First-principles data

tetragonal Ni2AlO4 (I41/amd, tetragonal), Si-on-Al substitution (Si(Al)), 1 of 4 replaced | r²SCAN | substitution energy -0.55 eV
tetragonal Mn2Pd3 (I4/mmm, tetragonal), (001) slab, 15.5 Å thick | PBEsol+SOC (remark: not the ground state) | work function 4.80 eV
triclinic Zr2SO3I4 (P1, triclinic) | HSE06+D3 | computed band gap 3.09 eV
AgHg2BS4 (Pmn21), In substituting for Hg, 1 in 8 | LDA (remark: doubtful: it includes the strain energy of another functional's geometry) | substitution energy 0.38 eV
triclinic MnCrFe4Pt2Pd4 (P-1, triclinic) | BEEF-vdW (remark: doubtful: it includes the strain energy of another functional's geometry) | formation energy -0.05 eV per atom
orthorhombic Y4RuSe3 (Cmmm, orthorhombic) | r²SCAN | volume 24.5 Å³ per atom
CoPt2 (I41/amd), (110) surface, 5.4 Å film | GGA-PBEsol | computed band gap 0.00 eV
tetragonal Ir3Pt (P4/mmm, tetragonal) | GGA-PBEsol | density of states within about 0.4 eV of the Fermi level 1.047 states/eV per atom
RhSn (P-3m1), Cu substituting for Rh, 1 in 18 | r²SCAN | lattice constant a 3.932 Å | lattice constant c 5.685 Å | mean distance from the doped site to its 8 nearest neighbours 2.707 Å | change in volume per atom -0.108 %
Mo2SeTe3 (C2/m), sheet, 1 layer | vdW-DF-C09 (remark: doubtful) | ionization potential 4.95 eV
two-layer pseudowollastonite (calcium metasilicate) (C2/c, monoclinic), Lu-on-Ca substitution (Lu(Ca)) (site 2 of 2), 1 of 6 replaced | r²SCAN | substitution energy 2.04 eV
trigonal MgPb2Se3 (P-3m1, trigonal), Cl-on-Se substitution (Cl(Se)) (site 3 of 4), 1 of 18 replaced | r2SCAN+rVV10 | computed widest gap near the Fermi level 0.262 eV | computed gap between filled and empty levels 0.000 eV
KMoPO5Cl (P4/nmm), (100) surface, 12.9 Å film | HISS | ionization potential 7.58 eV
tetragonal Rb2TeCl6 (rubidium hexachlorotellurate) (I4/m, tetragonal), In-on-Te substitution (In(Te)), 1 of 4 replaced | DD-RSH-CAM | net spin moment of the cell 1 μB | largest spin moment on one atom 0.113 μB
monoclinic NbSe2Br2 (C2/m, monoclinic), P-on-Se substitution (P(Se)) (site 1 of 2), 1 of 20 replaced | r2SCAN+D3(BJ) | substitution energy 0.71 eV
hexagonal SnBr2 (tin(II) bromide) (P63/m, hexagonal) | GGA-PBEsol | computed smallest direct gap 2.285 eV [observed: SnBr2 (Pnma): band gap = 3.4 eV (powder, 300 K, diffuse reflectance)]
monoclinic La5As2P2Sb (C2/m, monoclinic) | r²SCAN (remark: doubtful: it includes the strain energy of another functional's geometry) | formation energy -1.75 eV per atom
trigonal Pt4SSe5Te2 (P3m1, trigonal) | HSE06+D3(BJ) | density of states within about 0.4 eV of the Fermi level 0.222 states/eV per atom
ThPtIn (P-62m), (10-10) surface, 13.0 Å film | HSE | density of states within about 0.2 eV of the Fermi level 0.512 states/eV per atom
rhombohedral In7Te10 (R32, rhombohedral), Mo-on-Te substitution (Mo(Te)) (site 3 of 5), 1 of 20 replaced | r²SCAN | net spin moment of the cell 4 μB | largest spin moment on one atom 3.486 μB
monoclinic GaAl6As6Sb (Cm, monoclinic), neutral H interstitial defect (H(i)), 42-site supercell, all Δμ = 0 relative to the elemental phases | r²SCAN | formation energy 1.80 eV
Ba2LiCuAs2 (Amm2) | PET-MAD-S 1.6 (machine-learned potential) | formation energy -0.95 eV per atom
hexagonal Hf2Ni12P7 (P-6, hexagonal) | AM05 | density of states within about 0.4 eV of the Fermi level 0.485 states/eV per atom
tetragonal YSc4 (I4/m, tetragonal), (110) slab, 15.5 Å thick | GGA-PBEsol | work function 3.10 eV